First-principles data

Task: estimate the r2SCAN+SOC result for SrMgZn2Ga2 (P-3m1).
Answer: volume 20.6 Å³ per atom

Q: What does r²SCAN give for orthorhombic AsB₂P (Pmc2₁)?
A: The volume is 12.6 Å³ per atom.

Q: What does HSE12s+SOC give for orthorhombic CuLaPd₄ (Cmmm)?
A: The volume is 18.0 Å³ per atom.

Q: What does PET-OMat-S (machine-learned potential) give for hexagonal GaLiY (P6₃/mmc) (P = 4 GPa)?
A: The volume is 19.5 Å³ per atom.

Q: What does GGA-PBEsol give for WPtAg (P4/nmm) (-2.4% biaxial strain in the (001) plane)?
A: The volume is 15.3 Å³ per atom.

Q: What does MACE-MPA-0 (machine-learned potential) give for rhombohedral CaSb₂Ti (R3m)?
A: The volume is 26.7 Å³ per atom.

Q: What does LDA give for MgCdZn2S4 (R3m) (-2.4% uniaxial strain along [11-20])?
A: The volume is 20.5 Å³ per atom.

Q: What does PET-OMAD-S (machine-learned potential) give for rhombohedral LiScSe₂ (R3m)?
A: The volume is 22.1 Å³ per atom.

Task: estimate the HISS result for Na2SnGeI6 (R3) (remark: doubtful: this method may have relaxed the cell to another structure than the given one).
Answer: volume 41.2 Å³ per atom

Q: What does HSE give for tetragonal GeHf₂ (I4/mcm)?
A: The volume is 19.3 Å³ per atom.

Q: What does SevenNet-0 (machine-learned potential) give for WMnFeAl (F-43m) (-1% biaxial strain in the (001) plane)?
A: The volume is 12.7 Å³ per atom.

Task: estimate the GGA-PBEsol result for orthorhombic CN₄Si₂ (Aea2) (+2.4% uniaxial deformation along [100]).
Answer: volume 13.5 Å³ per atom

Task: estimate the SevenNet-0 (machine-learned potential) result for CrB-type BNb (biaxial ε_∥ = +1.6%, (001) plane).
Answer: volume 11.7 Å³ per atom
In experiments on unstrained BNb (Cmcm), the volume is 11.39 Å³/atom (diffraction).

Q: What does LDA give for tetragonal LiPt₂Y (I4/mmm)?
A: The volume is 16.6 Å³ per atom.

Task: estimate the SevenNet-0 (machine-learned potential) result for tetragonal GePPd₅ (P4/mmm).
Answer: volume 15.3 Å³ per atom

Q: What does SCAN+rVV10 give for cubic Ag₄CaPd (F4̄3m) (biaxial ε_∥ = -0.5%, (111) plane)?
A: The volume is 18.6 Å³ per atom.